Computed values

At the r2SCAN level, InAlPAs [R3m] (-1% biaxial strain in the (0001) plane) shows an electron band mass of 0.32 m_0.
At the LDA level, Ni<sub>3</sub>Fe [#225] (remark: doubtful) shows an electronic density of states near the Fermi level (within about 0.2 eV) of 1.026 states/eV per atom and a near-E<sub>F</sub> spin polarization of -49.15 %.
At the PBE0@PBE level, MgZnO<sub>2</sub> [#160] ((10-10) biaxial strain, ε<sub>∥</sub> = +2%, ε<sub>⊥</sub> = 0) shows a theoretical direct band gap of 3.898 eV. As measured, MgZnO2 (alloy, P63mc) has a band gap of 4.5 eV (film).
According to PET-OMat-S (machine-learned potential), CuCd<sub>2</sub>ZnO<sub>4</sub> [#156] has a VRH shear modulus G of 19.67 GPa, a Hill-averaged Young's modulus of 55.39 GPa, an elastic modulus C<sub>11</sub> of 126.6 GPa, an elastic modulus C<sub>12</sub> of 83.50 GPa, an elastic modulus C<sub>13</sub> of 83.89 GPa and an elastic modulus C<sub>33</sub> of 152.4 GPa.
At the PBE+U level, LuCo<sub>2</sub>F<sub>8</sub> [#121] shows a mean atomic volume of 12 Å^3/atom.
According to r2SCAN, kesterite Cu<sub>2</sub>ZnSnSe<sub>4</sub> (biaxially strained by -0.75% in the (001) plane) has a mean atomic volume of 23 Å^3/atom. In the lab, unstrained Cu2ZnSnSe4 (I-42m) shows a volume of 22.93 Å³/atom (diffraction).
According to PBEsol, MoPdSi [#216] has a mean atomic volume of 17 Å^3/atom.
At the HSE06 level, Zn2SSe [P3m1] (-0.8% biaxial strain in the (0001) plane) shows a theoretical E<sub>gap</sub> of 2.6 eV.
At the PET-MAD-S 1.6 (machine-learned potential) level, Si6Ge3CSn2 [Cm] (-2.25% biaxial strain in the (001) plane) shows a mean atomic volume of 20 Å^3/atom.
At the PBE level, MgSiO<sub>3</sub> [#62] shows a ρ<sub>calc</sub> of 3.968 g/cm^3, a nearest-neighbor distance averaged over all atoms of 1.854 Å, a lattice parameter a of 4.982 Å, a unit-cell edge length b of 6.982 Å, a c-axis lattice parameter of 4.831 Å and a smallest separation between any magnesium atom and another atom of 2.037 Å. Experiment gives MgSiO3 (Pnma) a density of 4.11 g/cm³ (perovskite, 298 K) and a = 4.929, b = 6.897, c = 4.775 Å (diffraction, on the paper's own axes).
At the GLLB-SC level, monoclinic HfO2 [P21/c] (at 5 GPa) (remark: doubtful) shows a hole eff. mass (directional harmonic avg.) of 2.005 m_0.
At the PBEsol level, PdTe<sub>2</sub> [#205] (pressure: 4 GPa) shows a lattice parameter a of 6.512 Å, a ρ<sub>calc</sub> of 8.698 g/cm^3, a nearest-neighbor distance averaged over all atoms of 2.689 Å, a shortest Te–X distance (X in the first shell) of 2.689 Å, a distance from tellurium to the furthest atom in its first coordination sphere of 2.955 Å and a volumetric strain of -3.831 %. In the lab, PdTe2 (Cd(OH)2 (C6) type, P-3m1) at ambient pressure shows a density of 8.3 g/cm³ (single crystal, X-ray density).